{"formula": "Al₃BN₄", "sg": "P-6m2, no. 187", "xc": "LDA", "remark": "doubtful: it includes the strain energy of another functional's geometry", "energy of formation [eV/atom]": -1.08}
{"formula": "Sn₄Ge₂Se₃Te₃", "sg": "P2/m, no. 10", "case": "+1% (001) biaxial strain, out-of-plane dimension fixed", "xc": "LDA", "energy relative to the unstrained cell [meV/atom]": 2.044, "mean in-plane stress, positive in tension [GPa]": 1.215}
{"formula": "Ta₂NbW₈", "sg": "C2/m, no. 12", "case": "P = 6 GPa", "xc": "r2SCAN", "volume [Å³/atom]": 16.1}
{"formula": "Sn₅S₂Se₂Te", "sg": "R3m, no. 160", "xc": "SevenNet-0 (machine-learned potential)", "volume [Å³/atom]": 28.2}
{"formula": "Na₂TlAsO₄", "sg": "I-42m, no. 121", "xc": "LAK", "mean electron mass [m_e]": 0.70}
{"formula": "Mg₂CdZnTe₄", "sg": "I-42m, no. 121", "xc": "PBEsol+D3", "energy of formation [eV/atom]": -0.49}
{"formula": "GeTeF6", "sg": "R-3", "xc": "LDA", "calculated smallest direct gap [eV]": 0.850}
{"formula": "Ca₃W₂N₆", "sg": "I4/mmm, no. 139", "case": "+2% biaxial strain parallel to (001)", "xc": "MVS", "density of states within about 0.4 eV of the Fermi level [states/eV per atom]": 0.071}
{"formula": "BaZnGe₂O₆", "sg": "R-3, no. 148", "xc": "WC", "calculated smallest direct gap [eV]": 3.050}
{"formula": "Mg₃FeO₄", "sg": "Cmmm, no. 65", "xc": "PBEsol+DMFT", "remark": "not the ground state", "largest lasting moment of a d shell in the paramagnet [μB]": 3.856, "largest instantaneous moment of a d shell [μB]": 3.874}
{"formula": "Sc₆Sn₂O", "sg": "P-3m1, no. 164", "xc": "SevenNet-0 (machine-learned potential)", "volume [Å³/atom]": 19.9}
{"formula": "MgBi₂O₄", "sg": "C2/m, no. 12", "case": "P = 3 GPa", "xc": "PBEsol", "volume [Å³/atom]": 13.5}
{"formula": "TiVCo4", "sg": "F-43m", "xc": "MACE-MPA-0 (machine-learned potential)", "energy of formation [eV/atom]": -0.16}
{"formula": "CHF₃", "sg": "P6₃, no. 173", "case": "P = 8 GPa", "xc": "TASK", "mean electron mass [m_e]": 4.51}
{"formula": "hexagonal close-packed aluminium", "xc": "PBEsol", "volume [Å³/atom]": 16.3, "experiment": "Al (Fm-3m): volume 16.60 Å³/atom (diffraction)"}
{"formula": "LuYAsSb", "sg": "R3m, no. 160", "xc": "PBEsol", "volume [Å³/atom]": 25.2}
{"formula": "Rb3CoH6", "sg": "Fm-3m", "case": "+2.4% biaxial strain in the (111) plane", "xc": "MS2", "mean electron mass [m_e]": 0.78}
{"formula": "MnCo", "sg": "Pm-3m, no. 221", "case": "+3% [001] uniaxial strain", "xc": "PBEsol+DMFT", "largest lasting moment of a d shell in the paramagnet [μB]": 3.130, "largest instantaneous moment of a d shell [μB]": 3.388}
{"formula": "Zr4Mo3", "sg": "C2/m", "xc": "r2SCAN-L", "density of states within about 0.2 eV of the Fermi level [states/eV per atom]": 1.206}
{"formula": "B₄SbAsP₂", "sg": "Pm, no. 6", "case": "under +3% shear between [010] and [001]", "xc": "GFN1-xTB (tight binding)", "mean electron mass [m_e]": 0.53}
{"formula": "CaSc₂CSn", "sg": "P4/mmm, no. 123", "xc": "LAK", "energy of formation [eV/atom]": -0.59}
{"formula": "Bi₃AsS₂Te₄", "sg": "R3m, no. 160", "xc": "HSE06+D3(BJ)", "calculated smallest direct gap [eV]": 0.650}
{"formula": "BaAu₃Ni₂", "sg": "P6/mmm, no. 191", "xc": "HSE06", "energy of formation [eV/atom]": -0.23}
{"formula": "KO₃Br", "sg": "P2₁/m, no. 11", "xc": "vdW-DF2", "volume [Å³/atom]": 19.1, "experiment": "KO3Br (R3m): volume 16.95 Å³/atom (diffraction)"}